tetragonal Li<sub>2</sub>Zn<sub>2</sub>S<sub>3</sub> (P4<sub>2</sub>/nmc) was studied in hybrid DFT (HSE06), where its calculated minimum direct energy gap equals 3.63 eV.
monoclinic Cs<sub>6</sub>Zn<sub>2</sub>O<sub>5</sub> (Cm) was studied in hybrid DFT (HSE06), where its calculated minimum direct energy gap equals 3.34 eV and its calculated band gap including spin-orbit coupling equals 3.14 eV.
Within hybrid DFT (HSE06), tetragonal NdCdAsO (P4/nmm) (remark: 4f levels left out) is found to have a calculated minimum direct energy gap of 1.68 eV and a calculated band gap including spin-orbit coupling of 1.58 eV.
K2TaVN4 (Pbca) was studied in hybrid DFT (HSE06), where its calculated minimum direct energy gap equals 2.22 eV and its calculated band gap including spin-orbit coupling equals 2.22 eV.
Within r2SCAN+rVV10, trigonal AlSiAs<sub>4</sub>Te<sub>3</sub> (P-3) is found to have a calculated minimum direct energy gap of 1.34 eV.
Within hybrid DFT (HSE06), monoclinic Mg<sub>2</sub>Ni<sub>3</sub>O<sub>6</sub> (C2/m) is found to have a calculated minimum direct energy gap of 2.52 eV, a crystal density of 5.03 g/cm3 and an energy relative to competing phases of 78 meV per atom.
orthorhombic MgThO<sub>3</sub> (Pnma) was studied in DFT (r2SCAN), where its calculated minimum direct energy gap equals 5.43 eV.
orthorhombic Y<sub>4</sub>N<sub>2</sub>Te<sub>3</sub> (Pnnm) was studied in r2SCANh, where its calculated minimum direct energy gap equals 1.00 eV, its calculated band gap including spin-orbit coupling equals 0.97 eV, its crystal density equals 5.45 g/cm3 and its energy relative to competing phases equals 85 meV per atom.
RhVO4 (P-421m) was studied in hybrid DFT (HSE06), where its calculated minimum direct energy gap equals 1.44 eV and its calculated band gap including spin-orbit coupling equals 1.27 eV.
Within DFT (r2SCAN), orthorhombic CaMgO<sub>2</sub> (Pmmn) is found to have a calculated minimum direct energy gap of 5.08 eV.
Within hybrid DFT (HSE06), GaCr2RhO6 (R3) is found to have a calculated minimum direct energy gap of 3.81 eV, a crystal density of 6.29 g/cm3 and an energy relative to competing phases of 28 meV per atom.
Within hybrid DFT (HSE06), monoclinic AlWO<sub>4</sub>F (C2/c) is found to have a calculated minimum direct energy gap of 6.16 eV and a calculated band gap including spin-orbit coupling of 5.91 eV.
Within hybrid DFT (HSE06), orthorhombic KCuHfTeSe<sub>2</sub> (Cmcm) is found to have a calculated minimum direct energy gap of 0.56 eV and a calculated band gap including spin-orbit coupling of 0.44 eV.
In the lab, SiSe2 (Ibam) shows a density of 3.65 g/cm³. In the lab, SiSe2 (phase not stated) shows a band gap of 2.4 eV. monoclinic SiSe<sub>2</sub> (P2<sub>1</sub>/c) was studied in HSE06+D3, where its calculated minimum direct energy gap equals 3.08 eV, its calculated band gap including spin-orbit coupling equals 2.96 eV, its crystal density equals 4.12 g/cm3 and its energy relative to competing phases equals -498 meV per atom.
tetragonal Lu<sub>2</sub>Ge<sub>2</sub>O<sub>7</sub> (P4<sub>1</sub>2<sub>1</sub>2) was studied in hybrid DFT (HSE06), where its calculated minimum direct energy gap equals 5.65 eV, its calculated band gap including spin-orbit coupling equals 5.64 eV, its crystal density equals 7.24 g/cm3 and its energy relative to competing phases equals -19 meV per atom.
orthorhombic RbSnGeSiP<sub>3</sub> (Pnma) was studied in hybrid DFT (HSE06), where its calculated minimum direct energy gap equals 1.81 eV.
triclinic BAs<sub>3</sub>N (P1) was studied in hybrid DFT (HSE06), where its calculated minimum direct energy gap equals 2.03 eV and its calculated band gap including spin-orbit coupling equals 2.02 eV.
Experimentally, Al0.2Ga0.8N (alloy, P63mc) has a band gap of 3.81 eV (film, photoluminescence peak) and an optical gap of 3.88 eV (film, n-type, on sapphire, from transmission cut-off near 320 nm, nominal composition, optical transmission). Within hybrid DFT (HSE06), Ga4AlN5 (I-4m2) is found to have a calculated minimum direct energy gap of 3.38 eV and a calculated band gap including spin-orbit coupling of 3.37 eV.
monoclinic Lu<sub>2</sub>HgO<sub>4</sub> (C2/m) was studied in hybrid DFT (HSE06), where its calculated minimum direct energy gap equals 3.60 eV and its calculated band gap including spin-orbit coupling equals 3.56 eV.
orthorhombic Hg(OH)F (P2<sub>1</sub>2<sub>1</sub>2<sub>1</sub>) was studied in hybrid DFT (HSE06), where its calculated minimum direct energy gap equals 3.03 eV and its calculated band gap including spin-orbit coupling equals 2.60 eV.
Within hybrid DFT (HSE06), orthorhombic Mg<sub>3</sub>B<sub>2</sub>N<sub>4</sub> (Ccce) is found to have a calculated minimum direct energy gap of 3.31 eV, a crystal density of 1.84 g/cm3 and an energy relative to competing phases of 179 meV per atom.
Measurements on InSe (layered) find a smallest direct gap of 1.42 eV (optical). Measurements on InSe (γ) find a band gap of 1.25 eV (direct, bulk). Within hybrid DFT (HSE06), InSe (C2/m) is found to have a calculated minimum direct energy gap of 1.82 eV and a calculated band gap including spin-orbit coupling of 1.75 eV.
hexagonal Ca<sub>3</sub>Ga<sub>2</sub>As<sub>2</sub>S<sub>2</sub> (P6<sub>3</sub>/mmc) was studied in hybrid DFT (HSE06), where its calculated minimum direct energy gap equals 1.70 eV and its calculated band gap including spin-orbit coupling equals 1.44 eV.
orthorhombic RhTaO<sub>4</sub> (Pnc2) was studied in hybrid DFT (HSE06), where its calculated minimum direct energy gap equals 2.88 eV and its calculated band gap including spin-orbit coupling equals 2.62 eV.
Within hybrid DFT (HSE06), orthorhombic perovskite NaMgH<sub>3</sub> is found to have a calculated minimum direct energy gap of 4.53 eV.
cubic LaP<sub>3</sub>N<sub>6</sub> (Pa-3) was studied in hybrid DFT (HSE06), where its calculated minimum direct energy gap equals 4.77 eV.
trigonal TiV<sub>4</sub>MoO<sub>9</sub> (P3) was studied in hybrid DFT (HSE06), where its calculated minimum direct energy gap equals 1.52 eV and its crystal density equals 5.26 g/cm3.
LiVO3·H2O (P21/m) was studied in hybrid DFT (HSE06), where its calculated minimum direct energy gap equals 4.37 eV.
Within r2SCAN+rVV10, NaGaTe₂ (#15) is found to have a calculated minimum direct energy gap of 1.40 eV.
orthorhombic AlO(OH) (Pmn2<sub>1</sub>) was studied in hybrid DFT (HSE06), where its calculated minimum direct energy gap equals 7.90 eV.
Zr2TiGeO8 (I-42m) was studied in hybrid DFT (HSE06), where its calculated minimum direct energy gap equals 3.97 eV and its calculated band gap including spin-orbit coupling equals 3.96 eV.
trigonal Ga<sub>2</sub>Al<sub>4</sub>O<sub>9</sub> (P-3c1) was studied in hybrid DFT (HSE06), where its calculated minimum direct energy gap equals 6.72 eV, its calculated band gap including spin-orbit coupling equals 6.67 eV, its crystal density equals 4.90 g/cm3 and its energy relative to competing phases equals 18 meV per atom.